At the GFN1-xTB (tight binding) level, B2NAs in P-6m2 (remark: doubtful: it relaxed to a cell whose proportions differ from the given one's by over 8%) shows an atomic volume of 12.3 Å^3/atom. According to PBE+D3, Na2Te3 in Cmce (remark: doubtful: it relaxed to a cell whose proportions differ from the given one's by over 8%) has an atomic volume of 31.0 Å^3/atom. At the DFT (r2SCAN) level, H3Cu2O3Cl in R-3m (+0.8% biaxial strain in the (10-10) plane) (remark: doubtful: the cell's symmetry or starting geometry may have kept it from a lower structure) shows an atomic volume of 10.6 Å^3/atom. Experiment gives unstrained H3Cu2O3Cl (R-3m) a volume of 10.50 Å³/atom (diffraction). According to DFT-LDA, Pb2AlNbO6 in Amm2 has an atomic volume of 11.9 Å^3/atom.